- trigonal N3 Nb1 Ti2 in P-3m1, no. 164: rSCAN DOS near EF (about ±0.2 eV) 0.432 states/eV per atom
- wurtzite GaAs in P6_3mc, no. 186, at the lattice parameters of AlAs: PBE+D3 GH 40.47 GPa, VRH Young's modulus 102.1 GPa, elastic modulus C11 130.0 GPa, elastic modulus C12 48.27 GPa, elastic modulus C13 31.80 GPa [lab value: unstrained GaAs (F-43m): shear modulus 47 GPa (polycrystal, 298 K), Young's modulus 117 GPa]
- tetragonal Hf1 N4 Nb1 Ti2 in P4mm, no. 99: LAK (remark: doubtful: it includes the strain energy of another functional's geometry) enthalpy of formation -1.6 eV per atom
- rhombohedral Al3 In1 O6 in R3, no. 146: SevenNet-l3i5+D3(BJ) (machine-learned potential) enthalpy of formation -2.7 eV per atom
- cubic Br2 Lu1 in Fm-3m, no. 225: DFT (PBEsol) enthalpy of formation -1.4 eV per atom
- cubic Ba1 Bi1 Na1 O6 Sn1 in F-43m, no. 216: DFT (r2SCAN) (remark: doubtful) DOS near EF (about ±0.2 eV) 0.093 states/eV per atom
- Ge2InScTe5 in P3m1: rev-vdW-DF2 DOS near EF (about ±0.2 eV) 0.427 states/eV per atom
- tetragonal K1 Li1 Te1 in P4/nmm, no. 129, (001) plane strained biaxially by +1.5%: WC electron effective mass 0.24 m_e
- PdNi6Cu2Sn3 in P-3m1, at 6 GPa: DFT (PBEsol) DOS near EF (about ±0.4 eV) 0.540 states/eV per atom
- O2 W1, 2D slab: DFT (r2SCAN) ionization potential 6.7 eV
- orthorhombic Mg2 O3 Zn1 in Pmmm, no. 47, at 3 GPa: DFT (PBEsol) a 2.979 Å, length of lattice vector b 4.205 Å, unit cell dimension c 8.927 Å, calculated density 4.811 g/cm3, average nearest-neighbor distance 2.096 Å, d_min(O–first shell) 2.077 Å
- L12 La3In: DFT-LDA K0 46 GPa
- fcc Ti: DFT (PBEsol) elastic modulus C44 64.34 GPa
- HfZrO4 in P-4m2: DFT-LDA calculated density 8.623 g/cm3, average nearest-neighbor distance 2.060 Å, a 3.547 Å, unit cell dimension c 5.107 Å, ⟨dNN⟩ (Zr site, 4-fold coordination) 2.064 Å
- tetragonal As1 Ga2 N1 in P-4m2, no. 115, shear strain of +2.25% between the [100] and [001] directions: hybrid DFT (HSE06) calculated bandgap 0.0 eV
- orthorhombic Cu1 S1 Sc1 Te1 in Pmm2, no. 25, [001] axis strained uniaxially by -2%: DFT (PBEsol) total energy per atom referenced to zero strain 1.500 meV/atom, uniaxial stress (tension positive) -1.122 GPa
- 8H-SiC in P63mc: DFT (r2SCAN) V/N 10 A^3/atom [lab value: volume 10.34 Å³/atom (8-layer polytype, diffraction)]
- hexagonal Cr1 N3 Ta2 in P-6m2, no. 187, at 4 GPa: rSCAN DOS near EF (about ±0.2 eV) 0.449 states/eV per atom
- orthorhombic Cs2 Mn1 S2 in Ibam, no. 72: DFT (r2SCAN) (remark: not the ground state) calculated bandgap 2.0 eV
- tetragonal As1 Mg1 Na1 in P4/nmm, no. 129, -1.5% uniaxial deformation along [100], cell otherwise fixed: DFT (PBEsol) frequency of the lowest Γ-point optical mode (negative values denote imaginary frequencies) 90.78 cm-1
- rhombohedral Mn1 O6 Sn1 Ti2 in R3, no. 146: DFT-LDA (remark: doubtful: it includes the strain energy of another functional's geometry) enthalpy of formation -2.7 eV per atom
- hexagonal O2 Si1 in P6_222, no. 180, (0001) plane strained biaxially by -2.4%: DFT (PBE) (remark: doubtful: the differences between the cells may be largely numerical noise or rounding) hole eff. mass (directional harmonic avg.) 2.224 m_e
- monoclinic Bi1 Sb3 Te6 in C2/m, no. 12: PBE+D3 (remark: doubtful: it includes the strain energy of another functional's geometry) energy relative to the ordered Pm structure -0.308 meV/atom
- Hf2Co2Ga in P4/mbm: DFT (PBE) enthalpy of formation -0.4 eV per atom